Computed values

HSE06@PBE run on molybdenum(IV) telluride (MoTe₂), ultrathin sheet finished: calculated direct band gap = 1.724 eV
PBE run on TaVO₅ [I4mm, No. 107], at the lattice parameters of TaNbO₅ (remark: doubtful: the gap is so narrow that the bands may be crossed or inverted) finished: calculated direct band gap = 0.019 eV
HSE06 run on Sc₃InGa₂N₆ [P3m1, No. 156] finished: calculated direct band gap = 2.382 eV
HSE06 run on Cd2WMoO8 [P2], -1.2% uniaxial strain along [001] finished: calculated direct band gap = 3.989 eV
rev-vdW-DF2 run on ditantalum pentoxide (Ta₂O₅) [Cmmm, No. 65], biaxial ε∥ = -0.5%, (001) plane finished: calculated direct band gap = 2.868 eV [expt.: unstrained Ta2O5 (Amm2): band gap = 4.0 eV (powder, diffuse reflectance)]
WC run on InGaAl2N4 [P3m1], -2% biaxial strain in the (0001) plane finished: calculated direct band gap = 1.096 eV
GLLB-SC run on wurtzite aluminium antimonide, biaxial ε∥ = +1.2%, (112̄0) plane finished: calculated direct band gap = 1.774 eV [expt.: unstrained AlSb (F-43m): smallest direct gap = 2.22 eV (300 K, optical)]
HSE06@PBE run on Mo₂SeTe₃ [P3m1, No. 156] finished: calculated direct band gap = 1.443 eV
revPBE+D3(BJ) run on Al₂SeS, ultrathin sheet finished: calculated direct band gap = 2.766 eV
GW (G0W0@PBE) run on CsRbHfF₆ [P3m1, No. 156] finished: calculated direct band gap = 10.31 eV
HSE06@PBE run on dibismuth tritelluride (Bi₂Te₃) [R3̄m, No. 166], biaxial ε∥ = +2.4%, (0001) plane finished: calculated direct band gap = 0.399 eV [expt.: unstrained Bi2Te3 (R-3m): smallest direct gap = 0.18 eV]
GW (G0W0@PBEsol) run on SnSi3Ge4 [P-43m] finished: calculated direct band gap = 0.663 eV
r2SCAN run on Ba₃ZrTi₂O₉ [Amm2, No. 38], biaxial ε∥ = +1%, (001) plane finished: calculated direct band gap = 2.727 eV
LDA run on GeSi2 [Cm], -1% uniaxial strain along [010] finished: calculated direct band gap = 0.632 eV
PBE run on cubic perovskite yttrium monoaluminate, pressurized to 7.5 GPa finished: calculated direct band gap = 3.568 eV
HSE06@PBE run on MgCd₃O₄ [P3m1, No. 156], +1% [0001] uniaxial strain, lateral dimensions fixed finished: calculated direct band gap = 1.435 eV
HSE06@PBE run on In₂GaAlN₄ [Pc, No. 7], biaxial ε∥ = -0.8%, (001) plane finished: calculated direct band gap = 2.053 eV
LDA run on strontium zirconium trioxide (SrZrO₃) [Pnma, No. 62], biaxial ε∥ = +2.25%, (001) plane finished: calculated direct band gap = 3.525 eV
GLLB-SC run on disilicon dinitride oxide (Si₂N₂O) [Cmc2₁, No. 36], strained +1.5% in shear between [001] and [100] finished: calculated direct band gap = 7.875 eV
LDA run on vacancy-ordered double perovskite caesium hexachloroplumbate(IV) finished: calculated direct band gap = 1.016 eV
r2SCAN run on Ge3Si [P3m1], -2.25% biaxial strain in the (0001) plane finished: calculated direct band gap = 0.649 eV
HSE06 run on HfGeSi₄N₈ [Pm, No. 6] finished: calculated direct band gap = 4.181 eV
PBE+SOC run on wurtzite beryllium telluride, +1.5% [112̄0] uniaxial strain, lateral dimensions fixed finished: calculated direct band gap = 3.026 eV [expt.: unstrained BeTe (F-43m): smallest direct gap = 4.1 eV (298 K)]
GLLB-SC run on ScIn3O6 [R3], +3% biaxial strain in the (0001) plane, other dimensions held finished: calculated direct band gap = 3.877 eV
HSE06@PBE run on HfSiC2 [P3m1] finished: calculated direct band gap = 2.013 eV
LDA run on GeSi₃ [Pmn2₁, No. 31] finished: calculated direct band gap = 0.498 eV
LDA (VWN) run on PtSSe, ultrathin sheet, at the lattice parameters of SnSSe finished: calculated direct band gap = 1.334 eV
HSE06 run on GeBi₂Te₄ [R3̄m, No. 166] finished: calculated direct band gap = 0.927 eV [expt.: band gap = 0.18 eV]
HSE06@PBE run on WSeTe [P3̄m1, No. 164] finished: calculated direct band gap = 1.719 eV
B3LYP run on YScAlN3 [P3m1] finished: calculated direct band gap = 3.116 eV
HSEsol run on bismuth(III) chloride (BiCl₃) [Pm3̄m, No. 221], biaxial ε∥ = -2%, (001) plane finished: calculated direct band gap = 1.242 eV
rev-vdW-DF2 run on Ge₄SSe₃ [Pm, No. 6], biaxial ε∥ = -0.5%, (001) plane finished: calculated direct band gap = 0.901 eV